Simulation summary

rVV10 run on Zn2Al2Se3Te2 (space group P-3m1, No. 164) finished: volume = 26.3 Å³/atom
DFT-LDA run on GaAl2N3 (space group I4/mmm, No. 139), (001) plane strained biaxially by +0.8% finished: volume = 8.6 Å³/atom
MACE-MPA-0 (machine-learned potential) run on ScAlWO6 (space group P-31c, No. 163) finished: volume = 11.2 Å³/atom
rVV10 run on SnCdSeTe (space group Pmn2_1, No. 31) finished: volume = 28.9 Å³/atom
PET-OMat-S+D3(BJ) (machine-learned potential) run on beta-gallium(II) selenide, uniaxially strained by -1.5% along [1-100] finished: volume = 24.3 Å³/atom [lab value: unstrained GaSe (P63/mmc): volume 24.24 Å³/atom (diffraction)]
r2SCAN+rVV10 run on Zn3ScS4 (space group Cmmm, No. 65) finished: volume = 16.8 Å³/atom
DFT (PBEsol) run on Cs2InP (space group Amm2, No. 38) finished: volume = 39.7 Å³/atom
PET-MAD-S 1.6 (machine-learned potential) run on Rb2Po (space group I4/mmm) finished: volume = 54.7 Å³/atom
r2SCAN meta-GGA run on YScAl2N4 (space group C2/m, No. 12), (010) plane strained biaxially by +2.4% finished: volume = 11.1 Å³/atom
DFT-LDA run on MgCd2Zn3S6 (space group P3m1, No. 156) finished: volume = 20.9 Å³/atom
HSE06 hybrid DFT run on Pd (palladium) (space group Fm-3m, No. 225), uniaxially strained by -1.6% along [111] finished: volume = 14.8 Å³/atom [lab value: unstrained Pd (Fm-3m): volume 14.71 Å³/atom (diffraction)]
r2SCANh run on In5AlAs2Sb4 (space group P3m1, No. 156) finished: volume = 31.6 Å³/atom
DFT (PBEsol) run on NaAg2GaCl6 (space group R3, No. 146) finished: volume = 22.3 Å³/atom
SCAN+rVV10 run on SnGeSSe (space group R3m, No. 160), under 1.5 GPa finished: volume = 23.0 Å³/atom
HSE12s run on Li3SbTe4 (space group I-42m, No. 121) finished: volume = 32.2 Å³/atom
DFT (PBEsol) run on Bi2O2Se (bismuth oxyselenide) (space group I4/mmm, No. 139), uniaxially strained by +1.5% along [001] finished: volume = 18.4 Å³/atom [lab value: unstrained Bi2O2Se (I4/mmm): volume 18.49 Å³/atom (diffraction)]
WC run on Hf2Zr4B3C (space group C2, No. 5) finished: volume = 16.1 Å³/atom
HSE06 hybrid DFT run on K2GeSeTe (space group P21/m) finished: volume = 36.8 Å³/atom
vdW-DF3-opt2 run on Hf4ZnSnN2 (space group P-6m2, No. 187) finished: volume = 16.0 Å³/atom
r2SCAN meta-GGA run on RaO2 (space group C2/m, No. 12) finished: volume = 18.1 Å³/atom
PET-OMat-S (machine-learned potential) run on Sn2Si3 (space group C2/m, No. 12) finished: volume = 25.8 Å³/atom
HSEsol run on ScSn (space group Cmcm, No. 63) finished: volume = 23.0 Å³/atom
r2SCAN meta-GGA run on anti-ThCr2Si2-type Er2BiO2 finished: volume = 20.5 Å³/atom
r2SCAN meta-GGA run on BaCu2O3 (space group Cmmm) finished: volume = 14.9 Å³/atom
r2SCAN+SOC run on In4NSb3 (space group P3m1, No. 156) finished: volume = 30.0 Å³/atom
DFT (PBEsol) run on Sr3Sn2O7 (space group Cmmm, No. 65) finished: volume = 14.4 Å³/atom [lab value: Sr3Sn2O7 (Cmcm): volume 14.12 Å³/atom (diffraction)]
PET-OMat-S+D3(BJ) (machine-learned potential) run on GeSbSe3 (space group R-3, No. 148), uniaxially strained by +0.5% along [1-100] finished: volume = 26.0 Å³/atom
MACE-MPA-0 (machine-learned potential) run on hexagonal InFeO3 (space group P6_3/mmc, No. 194), under 12 GPa (remark: not the ground state) finished: volume = 11.5 Å³/atom [lab value: InFeO3 (P63/mmc) at ambient pressure: volume 11.67 Å³/atom (296 K, diffraction)]
HISS run on CoIr7 (space group Fm-3m, No. 225) finished: volume = 13.7 Å³/atom
DFT-LDA run on NaPdO6Br (space group P312, No. 149) finished: volume = 11.7 Å³/atom
vdW-DF-cx run on Au3Al (space group P4/mmm) finished: volume = 16.6 Å³/atom
r2SCAN meta-GGA run on CaWO4 (space group I41/a) finished: volume = 13.0 Å³/atom [lab value: volume 13.03 Å³/atom (diffraction)]